DFT results

compound & symmetry & method & remark & result & experimental value \\
\hline
rhombohedral WS$_2$ (tungsten(IV) sulfide) & R3m & HSE06+D3 & - & cell volume per atom 17 Å³ per atom & volume = 17.74 Å³/atom (diffraction) \\
SrPbBr2F2 & P4mm & HSE06 & - & theoretical direct gap E$_g$^dir 4.37 eV & - \\
tetragonal Cs$_2$ZrSeCl$_4$ & P4mm & r2SCAN & without LO-TO splitting & highest phonon wavenumber at q = 0 (without LO–TO splitting) 282 cm⁻¹ & - \\
ZrICl & C2/m & r²SCAN+rVV10 & - & electron effective mass 1.16 m0 & - \\
Eu2SnCl6 & P-3m1 & r²SCAN+rVV10 & - & calculated density 4.32 g/cm3; energy of cohesion 4.05 eV/atom & - \\
Sm3AuSnS7 & P63 & r²SCAN, for one domain at 0 K & - & absolute value of the piezoelectric charge constant d$_{33}$ along the c axis 56.1 pC/N & - \\
rhombohedral perovskite potassium metaniobate & - & r2SCAN & - & high-frequency relative permittivity 4.87; lowest optical phonon frequency at Γ 185 cm⁻¹; maximum phonon frequency ω$_{max}$ at Γ (with NAC) 819 cm⁻¹; average frequency of the IR-active modes 247 cm⁻¹ & KNbO3 (Amm2): electronic permittivity = 4.5 (single crystal, at 1060 nm, square of refractive index at 1.06 um) \\
monoclinic GeTaN$_3$ & C2/m & r2SCAN & - & E$_f$ -0.7 eV/atom & - \\